r2SCAN run on calcium hexafluoroplatinate(IV) (CaPtF₆) (R3̄) finished: in-plane (ab) hole effective mass = 12 m_0, c-axis hole effective mass = 7.5 m_0
r2SCAN+U run on SrFe₃(PO₄)₃ (Imma) finished: bulk modulus divided by modulus of rigidity = 2.00, longitudinal elastic wave velocity (vl) = 7.06 km s⁻¹, transverse acoustic velocity = 3.87 km s⁻¹, average elastic wave velocity vm = 4.31 km s⁻¹, Debye characteristic temperature = 558 K, minimum lattice thermal conductivity κ_min = 1.6 W/(m K)
r2SCAN run on Y₂HgO₄ (C2/m) finished: electron effective mass at 14° from the a axis = 0.82 m_0, electron effective mass along the b axis = 1.4 m_0, electron effective mass along a direction 14° from the reciprocal axis c* = 4.1 m_0
r2SCAN run on Zr₇Ni₁₀ (Cmce) finished: ρλ along the worst axis = 28.0 ×10⁻¹⁶ Ω m²
r2SCAN run on MnIr₃ (C2/m) finished: ρλ along the worst axis = 17.3 ×10⁻¹⁶ Ω m²
r2SCAN+rVV10 run on Ba₈RhAs₃Br₄ (R3̄m) finished: in-plane (ab) hole effective mass = 4.3 m_0, c-axis hole effective mass = 6.8 m_0
r2SCAN+U run on TlWF₆ (P1̄) finished: W magnetic moment = 0.44 Bohr magnetons
r2SCAN+U run on Tl₃Cd₂MnF₉ (P3̄m1) finished: in-plane (ab) hole effective mass = 2.3 m_0, c-axis hole effective mass = 4.8 m_0
r2SCAN run on Sr2MgN2 (Ibam) (remark: elastically unstable) finished: stiffness coefficient c11 = 119 GPa, stiffness coefficient c12 = 74.9 GPa, stiffness coefficient c13 = 44.2 GPa, stiffness coefficient c22 = 170 GPa, stiffness coefficient c23 = 40.2 GPa, stiffness coefficient c33 = 122 GPa
HSE06 run on BiScTaO6 (P42nm) finished: theoretical SOC-corrected band gap = 0.00 eV
r2SCAN run on SrAl(PO₄)₂ (P3̄m1) finished: Drude plasma energy ħΩ_p = 1.32 eV, RMS Fermi velocity = 1.69 ×10⁵ m/s, ρ0 × λ = 50.1 ×10⁻¹⁶ Ω m², lowest plasma frequency ωp = 1.26 eV, maximum plasma energy ħω_p = 1.43 eV, electrical resistivity times electron mean free path (ρ·λ) for transport along the best axis = 41.6 ×10⁻¹⁶ Ω m²
r2SCAN run on Ta₃Fe₈Al (P3m1) finished: average Ta Bader charge = 0.87 e, average Fe Bader charge = -0.46 e, average Al Bader charge = 1.04 e
r2SCAN+rVV10 run on spinel cadmium indium selenide (Fd3̄m) finished: slope of Eg versus pressure = 83.2 meV/GPa, theoretical band gap volume deformation potential = -5.28 eV, theoretical aV (lowest direct gap) = -5.87 eV, hydrostatic bulk modulus = 63.5 GPa
r2SCAN run on ScRh₂Sn (P4/mmm) finished: volume = 16.5 A^3/atom
r2SCAN+U run on Rb2Sr2NpO6 (C2/m) finished: per-atom electron population of the occupied O(2p) states = 4.9, O 2p-band center vs. VBM (occupied states) = -1.50 eV
r2SCAN run on ZrPS (P4/nmm) finished: ε1 at 633 nm = 4.5, imaginary part of the relative permittivity at 633 nm = 11
r2SCAN run on ScCo₂IrB (P4/mmm) finished: largest on-site spin moment (sphere-integrated) = 1.27 Bohr magnetons, stabilization energy of the best altermagnetic state over the best competing magnetic state = -141 meV per magnetic atom
r2SCAN run on ThTc₂Si₂ (I4/mmm) finished: D(EF) = 0.89 per eV per atom
HSE06 run on Ge₄Se₃S (Pmn2₁) finished: theoretical E_gap = 1.17 eV [measured: GeS0.25Se0.75 (alloy, Pnma): band gap = 1.27 eV (nanostructure, diffuse reflectance)]
r2SCAN+rVV10 shifted to the HSE06 gap run on GdOI (P4/nmm) finished: long-wavelength refractive index = 2.11, high-frequency dielectric constant = 4.45, refractive index at 589 nm = 2.16, long-wavelength birefringence = 0.104, 589 nm birefringence = 0.114, Abbe number = 30
r2SCAN run on Cs5Au2Po (I4/mcm) finished: per-atom electron population of the occupied Cs(5p) states = 6.0, DOS-weighted average of E − EF over occupied Cs 5p states = -11.02 eV, per-atom electron population of the occupied Au(5d) states = 9.9, DOS-weighted average of E − EF over occupied Au 5d states = -4.41 eV, per-atom electron population of the occupied Po(6p) states = 5.3, DOS-weighted average of E − EF over occupied Po 6p states = -2.51 eV
r2SCAN run on La₂Ni₃AgSb₄ (P4̄m2) finished: average interband dielectric loss factor ε″ over the 800–2500 nm band = 29
r2SCAN run on RhIrZnGa (F-43m) (remark: metallic, and in good metals electrons carry most of the heat) finished: carrier thermal conductivity at 300 K according to the Wiedemann–Franz law = 240 W/(m K), bulk modulus divided by modulus of rigidity = 2.21, longitudinal elastic wave velocity (vl) = 5.24 km s⁻¹, transverse acoustic velocity = 2.78 km s⁻¹, average elastic wave velocity vm = 3.11 km s⁻¹, Debye characteristic temperature = 389 K, minimum lattice thermal conductivity κ_min = 1.1 W/(m K)
r2SCAN+rVV10 run on WO(SO₄)₂ (P2₁/c) finished: conduction-band mass along the layers = 9.8 m_0, density of states effective mass for electrons = 11 m_0, effective conduction band density of states (300 K) = 9.4e+20 cm^-3, energy offset of the second conduction band from the first = 0.00 eV, mh* = 27 m_0, hole mass mh along the layers = 33 m_0
r2SCAN run on BaPdCu₂ (R3m) finished: interband contribution to ε2 at 0.5 eV = 38, interband contribution to ε2 at 0.75 eV = 25, interband contribution to ε2 at 1 eV = 12, interband contribution to ε2 at 1.25 eV = 11, interband contribution to ε2 at 1.5 eV = 11, interband contribution to ε2 at 2 eV = 8.7
r2SCAN+rVV10 run on C₁₅H₁₈ClIN₂O₂Pt (P1̄) finished: average volume of nitrogen atoms by Bader partitioning = 11.1 Å³, average volume of hydrogen atoms by Bader partitioning = 6.3 Å³, average volume of platinum atoms by Bader partitioning = 15.2 Å³, average volume of carbon atoms by Bader partitioning = 9.7 Å³, average volume of oxygen atoms by Bader partitioning = 15.0 Å³, average volume of iodine atoms by Bader partitioning = 49.5 Å³
r2SCAN run on VMo₄Cr (P4/mmm) finished: Drude plasma energy ħΩ_p = 7.04 eV, RMS Fermi velocity = 7.11 ×10⁵ m/s, ρ0 × λ = 7.51 ×10⁻¹⁶ Ω m², lowest plasma frequency ωp = 6.83 eV, maximum plasma energy ħω_p = 7.14 eV, electrical resistivity times electron mean free path (ρ·λ) for transport along the best axis = 7.50 ×10⁻¹⁶ Ω m²
r2SCAN run on TiIr₃Ga₂ (Cmmm) finished: volume = 14.3 A^3/atom
r2SCAN run on LaGaC (C2/m) finished: interband contribution to ε2 at 3 eV = 7.6, interband contribution to ε2 at 5 eV = 6.6
r2SCAN+rVV10 run on BaSrZnAl (R3m) finished: incompressibility = 17 GPa
r2SCAN run on NbPtGa (P63/mmc) finished: average Nb Bader charge = 1.17 e, average Pt Bader charge = -1.44 e, average Ga Bader charge = 0.26 e
r2SCAN+rVV10 run on B2 thallium monochloride finished: stiffness coefficient c11 = 51.1 GPa, stiffness coefficient c12 = 22.4 GPa, stiffness coefficient c44 = 12.6 GPa [measured: C11 = 40.3 GPa (single crystal), C12 = 15.5 GPa (cubic, single crystal, 298 K), C44 = 7.69 GPa (single crystal)]